Ta2W2CN3 (space group Pm) by PBEsol (remark: without LO-TO splitting) -> maximum zone-center phonon frequency (no LO-TO splitting) 706 cm⁻¹
trigonal Al₅Pt (space group P3̄m1) by HSE06 (remark: without LO-TO splitting) -> maximum zone-center phonon frequency (no LO-TO splitting) 366 cm⁻¹
tetragonal ZnLa₂Ca (space group P4/mmm), +1.6% (100) biaxial strain, out-of-plane dimension fixed by PET-OMat-S (machine-learned potential) (remark: without LO-TO splitting) -> maximum zone-center phonon frequency (no LO-TO splitting) 130 cm⁻¹
BeHg4Se5 (space group I-4), +2% biaxial strain in the (001) plane, other dimensions held by PET-OMAD-S (machine-learned potential) (remark: without LO-TO splitting) -> maximum zone-center phonon frequency (no LO-TO splitting) 411 cm⁻¹
monoclinic ordered GaP₀.₆As₀.₄ (space group Cm) by MACE-MPA-0 (machine-learned potential) (remark: without LO-TO splitting) -> maximum zone-center phonon frequency (no LO-TO splitting) 351 cm⁻¹
orthorhombic V₃W₂ (space group Fmmm) by MACE-MPA-0 (machine-learned potential) (remark: without LO-TO splitting) -> maximum zone-center phonon frequency (no LO-TO splitting) 268 cm⁻¹
orthorhombic Co₂N (space group Pnnm), +2.4% equibiaxial strain in (001) by r²SCAN (remark: without LO-TO splitting) -> maximum zone-center phonon frequency (no LO-TO splitting) 592 cm⁻¹
LaIrCuZn (space group R3m), on the lattice of SrIrCuZn by r²SCAN (remark: without LO-TO splitting) -> maximum zone-center phonon frequency (no LO-TO splitting) 222 cm⁻¹
orthorhombic Sn₂PbSe₃ (space group Immm) by PBEsol (remark: without LO-TO splitting) -> maximum zone-center phonon frequency (no LO-TO splitting) 135 cm⁻¹
tetragonal AlCuY₂ (space group P4/mmm) by PBEsol (remark: without LO-TO splitting) -> maximum zone-center phonon frequency (no LO-TO splitting) 249 cm⁻¹
trigonal V₂Zr₄C₃ (space group P31m) by HSE06 (remark: without LO-TO splitting) -> maximum zone-center phonon frequency (no LO-TO splitting) 643 cm⁻¹
HfTeH2 (space group Pmn21) by r²SCAN (remark: without LO-TO splitting) -> maximum zone-center phonon frequency (no LO-TO splitting) 1317 cm⁻¹
tetragonal Cu₂Pd₃W (space group P4/mmm) by EAM (force field) (remark: doubtful: it relaxed to a cell whose proportions differ from the given one's by over 8%; without LO-TO splitting) -> maximum zone-center phonon frequency (no LO-TO splitting) 223 cm⁻¹
orthorhombic BiZnP (space group I2₁2₁2₁) by PBEsol (remark: without LO-TO splitting) -> maximum zone-center phonon frequency (no LO-TO splitting) 331 cm⁻¹
BaRh3B2 (space group P6/mmm), +2% biaxial strain in the (0001) plane, other dimensions held by SevenNet-0 (machine-learned potential) (remark: without LO-TO splitting) -> maximum zone-center phonon frequency (no LO-TO splitting) 417 cm⁻¹
tetragonal TiRuHfSi₂ (space group I4̄m2), at the lattice parameters of HfRuNiSi₂ by r²SCAN (remark: without LO-TO splitting) -> maximum zone-center phonon frequency (no LO-TO splitting) 664 cm⁻¹
rhombohedral Al₄Sr₂BaO₉ (space group R3̄m) by r²SCAN (remark: without LO-TO splitting) -> maximum zone-center phonon frequency (no LO-TO splitting) 766 cm⁻¹
trigonal ZrSn₄S₄Se₆ (space group P3m1) by PET-OMAD-S+D3(BJ) (machine-learned potential) (remark: without LO-TO splitting) -> maximum zone-center phonon frequency (no LO-TO splitting) 325 cm⁻¹
tetragonal ordered MgSe₀.₂₅Te₀.₇₅ (space group I4̄2m), +1.6% equibiaxial strain in (001) by r²SCAN (remark: without LO-TO splitting) -> maximum zone-center phonon frequency (no LO-TO splitting) 286 cm⁻¹
rhombohedral Cd₄RbP₂As (space group R3̄m) by r²SCAN (remark: without LO-TO splitting) -> maximum zone-center phonon frequency (no LO-TO splitting) 271 cm⁻¹
tetragonal In₄AgNi (space group P4/mmm), P = 6 GPa by PBEsol (remark: without LO-TO splitting) -> maximum zone-center phonon frequency (no LO-TO splitting) 219 cm⁻¹
hexagonal Cu₃Pt (space group P6₃/mmc) by r²SCAN (remark: without LO-TO splitting) -> maximum zone-center phonon frequency (no LO-TO splitting) 239 cm⁻¹
orthorhombic Ag₄HfMg (space group Cmmm), P = 6 GPa by SevenNet-l3i5 (machine-learned potential) (remark: without LO-TO splitting) -> maximum zone-center phonon frequency (no LO-TO splitting) 241 cm⁻¹
Li3Ti3Ir3SnSi2 (space group Imm2), +1.5% biaxial strain in the (100) plane by PBEsol (remark: without LO-TO splitting) -> maximum zone-center phonon frequency (no LO-TO splitting) 485 cm⁻¹
anatase HfO₂, P = 12 GPa by PET-OMAD-S (machine-learned potential) (remark: without LO-TO splitting) -> maximum zone-center phonon frequency (no LO-TO splitting) 699 cm⁻¹; vs expt.: HfO2 (P21/c) at ambient pressure: highest zone-centre phonon 773 cm⁻¹ (Raman scattering)
rhombohedral ordered In₀.₅GaAl₀.₅O₃ (space group R3̄), -0.75% equibiaxial strain in (0001) by r²SCAN+D3(BJ)-ATM (remark: without LO-TO splitting) -> maximum zone-center phonon frequency (no LO-TO splitting) 719 cm⁻¹
V3Cu (space group Cmmm) by HSE06 (remark: without LO-TO splitting) -> maximum zone-center phonon frequency (no LO-TO splitting) 251 cm⁻¹
beta-V₂O₅, +2.4% equibiaxial strain in (001) by r²SCAN+D3(BJ) (remark: without LO-TO splitting) -> maximum zone-center phonon frequency (no LO-TO splitting) 1095 cm⁻¹; vs expt.: unstrained V2O5 (P21/m): highest zone-centre phonon 1017 cm⁻¹ (powder, Raman spectroscopy)
Ba2BiTaO6 (space group C2/m) by PBEsol (remark: without LO-TO splitting) -> maximum zone-center phonon frequency (no LO-TO splitting) 759 cm⁻¹
tetragonal ordered Mg₀.₂₅Zn₀.₂₅Cd₀.₂₅Hg₀.₂₅Se (space group I4̄) by Hartree-Fock (remark: without LO-TO splitting) -> maximum zone-center phonon frequency (no LO-TO splitting) 262 cm⁻¹
YSc3O8 (space group Cm) by HSE06 (remark: without LO-TO splitting) -> maximum zone-center phonon frequency (no LO-TO splitting) 1033 cm⁻¹
Sn6S5Se (space group P-3m1), on the lattice of Pb6S5Se by r²SCAN (remark: without LO-TO splitting) -> maximum zone-center phonon frequency (no LO-TO splitting) 206 cm⁻¹